DFT results

Formula & Symmetry & System & measured & Method & Remark & Result \\
\hline
Hf2Zr2WC5 & R-3m & - & - & PBE & - & lattice constant a 3.257 Å; lattice constant c 40.00 Å \\
In2GaAl2P5 & R3m & - & - & PBEsol & - & volume 22.3 Å³/atom \\
Hg1 Te2 Zn1 & #160 & Sb-for-Zn substitution, 1 in 7 & - & LDA & doubtful & substitution energy 1.85 eV \\
chalcopyrite silver indium disulfide (110) & #122 & 6.2 Å film & bulk AgInS2 (I-42d): band gap 1.87 eV (300 K) & HSE06@PBE & - & calculated smallest direct gap 2.517 eV \\
TaMoN & P4/nmm & (100) surface, 7.7 Å film & - & PBEsol & doubtful: it includes the strain energy of another functional's geometry & surface energy 3.54 J/m2 \\
Ca3 Se4 Sn1 & #47 & neutral Ca-on-Sn antisite defect, 32-atom cell, from the pure elements & - & r2SCAN+D3(BJ) & doubtful: it includes the strain energy of another functional's geometry & formation energy -3.93 eV \\
Ba1 O2 Sr1 (110) & #123 & 10.9 Å film & - & PBE & - & mean distance to the nearest neighbour 2.562 Å; distance between the film's outermost nuclei 8.342 Å; shortest distance between two atoms 2.439 Å \\
TlBiTe2 & - & (11-20) film, about 11 Å thick, with Lu for the outermost Bi & - & HSEsol & - & calculated smallest direct gap 1.120 eV \\